Simulation summary

tetragonal La2ScAlO6 (I4/m), at the lattice parameters of La2LuAlO6 by HSE06 => calculated E_g^dir 4.933 eV, median of the energy distribution of optical transitions 9.970 eV
PbTiGe2O7 (C2) by HSE06 => calculated E_g^dir 3.784 eV
Ge2Se5 (C2/m) by HSE06 => calculated E_g^dir 1.680 eV
trigonal Ga2Al4Sb5P (P3m1) by evGW0@r2SCAN => calculated E_g^dir 0.797 eV, median of the energy distribution of optical transitions 4.396 eV
orthorhombic Ca3SiO (Pnma), under uniaxial strain of -1.5% in the [100] direction by vdW-DF-cx (remark: doubtful: the gap is so narrow that the bands may be crossed or inverted) => calculated E_g^dir 0.041 eV [lab value: unstrained Ca3SiO (Pnma): band gap = 0.87 eV (powder, diffuse reflectance)]
orthorhombic CClN (Imm2) by HSE06+D3 => calculated E_g^dir 7.289 eV, hole effective mass (harmonic mean over directions) 1.656 m_e
orthorhombic hafnia (HfO2) (Pbcn), under uniaxial strain of +0.75% in the [001] direction by DD-RSH-CAM => calculated E_g^dir 7.537 eV [lab value: unstrained HfO2 (phase not stated): smallest direct gap = 5.9 eV]
tetragonal Zn2SnSe4 (I-4) by mBJ => calculated E_g^dir 1.679 eV
monoclinic C2I4O2Pt2 (C2/c) by HSE06+D3(BJ) => calculated E_g^dir 2.641 eV, hole effective mass (harmonic mean over directions) 1.744 m_e
rhombohedral Ag3TaS3Te (R3m) by HSE06 => calculated E_g^dir 3.078 eV, hole effective mass (harmonic mean over directions) 0.684 m_e
monoclinic RbLiH2Br2Cl2 (C2), under uniaxial strain of +1.2% in the [010] direction by HSE06 => calculated E_g^dir 5.660 eV, hole effective mass (harmonic mean over directions) 1.750 m_e
trigonal In6N5As (P31m) by HSE06 => calculated E_g^dir 0.364 eV
monoclinic C18H8N4O2 (C2/m), +2% strain along the [100] axis, no transverse cell relaxation by HSE06+D3(BJ) => calculated E_g^dir 2.869 eV
triclinic MgBi4O8 (P-1) by WC => calculated E_g^dir 1.155 eV
monoclinic C2H4N2S2 (P21/c) by MN12-SX => calculated E_g^dir 3.253 eV
cubic SrTiO3 (Pm-3m) by HSE06 => calculated E_g^dir 3.723 eV [lab value: smallest direct gap = 3.74 eV (photoelectrolysis quantum efficiency)]